Simulation summary

| compound | symmetry | case | experiment | functional | remark | result |
|---|---|---|---|---|---|---|
| O3-NaRhO2 | - | (0001) biaxial strain, ε_∥ = +1.5%, ε_⊥ = 0 | - | DFT-PBEsol | - | lowest optical phonon at the zone centre (negative if imaginary) 161.1 cm⁻¹; mean electronic relative permittivity 6.979; long-wavelength refractive index (mean over directions) 2.642 |
| In2NAs | Pmn21 | (001) biaxial strain, ε_∥ = +3.6%, ε_⊥ = 0 | - | DFT-PBE | - | mean distance to the nearest neighbour 2.351 Å; shortest distance from In to its first shell of neighbours 2.232 Å; longest distance from In to its first shell of neighbours 2.357 Å |
| CuIn3 | P63/mmc | - | - | MACE-MPA-0 (machine-learned potential) | - | formation energy 0.15 eV per atom |
| Nb4SSe7 | P3m1 | - | - | PBE+D3(BJ) | doubtful | density of states within about 0.4 eV of the Fermi level 0.695 states/eV per atom |
| BaCaZr2O6 | Pmm2 | using the BaSrZr2O6 cell parameters | - | DFT-PBEsol | - | theoretical smallest direct gap 3.450 eV |
| Cu2InGaSe4 | I-4 | +1% equibiaxial strain in (001) | - | PET-MAD-S 1.6 (machine-learned potential) | - | energy relative to the unstrained cell 0.898 meV/atom; mean in-plane stress, positive in tension 0.612 GPa |
| T1-phase NaNbO3 | - | -1.5% equibiaxial strain in (001) | unstrained NaNbO3 (Pbcm): smallest direct gap 4.45 eV (295 K, spectroscopic ellipsometry) | DFT-PBEsol | - | theoretical smallest direct gap 1.785 eV |
| NaGeNO | Pca21 | - | - | DFT-PBEsol | - | electron effective mass 0.33 electron masses |
| LiFeP2O7 | P21 | - | ordered moment 4.6 μB (for Fe, at 1.5 K) | DFT-PBEsol | - | largest spin moment on one atom 4.070 μB |
| Mg5S4Se | R3m | - | - | PET-MAD-S 1.6 (machine-learned potential) | - | volume 23.4 Å³ per atom |
| Cd2SSe | P-4m2 | - | - | PW91 | - | volume 27.6 Å³ per atom |
| VNbO4 | Cmmm | - | - | revPBE | - | density of states at the Fermi level 0.509 states/eV per atom; spin polarisation near the Fermi level 82.04 %; largest spin moment on one atom 1.374 μB |